Simulation summary

[LAK] In3AlN4 (space group Pm): calculated E_gap = 1.1 eV
[PBE] MgMnTe2 (space group R3m) (remark: not the ground state): calculated E_gap = 0.6 eV
[r2SCAN0] Rb2Ag2Ti2PN3 (space group Fmm2): calculated E_gap = 1.9 eV
[HSE03] SnYSbTe4, two-dimensional crystal, same cell size and shape as SnBiSbTe4: calculated E_gap = 0.8 eV
[revTPSS] RuCo2PtSi8 (space group P2/m): calculated E_gap = 0.0 eV
[HSE06@PBE] cubic perovskite calcium tin oxide, pressure: 10 GPa: calculated E_gap = 4.3 eV; vs measured: CaSnO3 (perovskite, Pnma) at ambient pressure: optical gap = 4.44 eV
[PBE0@PBE] spinel MgGa2O4 (space group Fd-3m): calculated E_gap = 6.0 eV
[PBE] HgZnSTe (space group P3m1), +1.5% biaxial strain in the (0001) plane: calculated E_gap = 0.0 eV
[HSE06] Ba2ZrTiO6 (space group Pmm2): calculated E_gap = 3.9 eV; vs measured: Ba2ZrTiO6 (alloy, Pm-3m): band gap = 3.3 eV (diffuse reflectance)
[HSE06@PBE] PbSe, sheet: calculated E_gap = 1.6 eV
[PBEsol] HfW3Si8 (space group Cmmm): calculated E_gap = 0.0 eV
[PBE] WTa3O8 (space group Pmmm), uniaxial strain ε = -1.6% along [100]: calculated E_gap = 0.0 eV